| crystal | space group | case | theory | mean atomic volume [Å^3/atom] | experiment |
|---|---|---|---|---|---|
| Cs4ZnCl6 | Im-3m | at 4.5 GPa | PET-MAD-S 1.6 (machine-learned potential) | 33.7 | - |
| W₅Nb | No. 65 | at 3 GPa | DFT-PBE | 16.2 | - |
| B2 RuSc | - | - | DFT-PBEsol | 15.9 | volume 16.43 Å³/atom (diffraction) |
| Sn₃Sr₂BaO₉ | No. 123 | +1.6% biaxial strain in the (001) plane | rigid-ion Morse (force field) | 14.0 | - |
| WCrCN | No. 156 | - | SevenNet-l3i5 (machine-learned potential) | 9.5 | - |
| SnSiC₂ | No. 160 | +2.4% biaxial strain in the (0001) plane | PET-OMAD-S (machine-learned potential) | 13.6 | - |
| CrAgCs₂F₆ | No. 164 | - | PBE+U | 22.0 | - |
| AuSe₂ | No. 58 | - | PET-OMat-S (machine-learned potential) | 27.2 | - |